* Mg3(BO3)2 in Pnnm: DD-RSH-CAM calculated bandgap energy 9.70 eV
* L12 In₃Y: PBEsol magnetic moment per atom 0.00 μ_B/atom
* CuGeSi₃Zr₂ in Cmcm: r2SCAN average volume per atom 16.3 A^3/atom
* Ca₂₄Hf₃O₃₂Ru in Pm-3m: PBE0 calculated bandgap energy 3.15 eV
* NiSnTeO6 in P-31c: r²SCAN+U modulus of elasticity in shear 106 GPa, tensile modulus 269 GPa
* MgCd2ZnTe4 in I-4: r²SCAN+rVV10 crystallographic density Dx 5.26 g cm⁻³, energy above the convex hull of competing phases 8 meV/atom, crystal binding energy relative to isolated atoms 2.66 eV/atom
* Ba₁₅F₂₄O₄Sn in Cm, (201) surface plane: r2SCAN γ_surf 0.36 J/m^2
* cubic Y2O3 in Ia-3: r2SCAN average volume per atom 14.9 A^3/atom; vs experiment: volume = 14.81 Å³/atom (diffraction)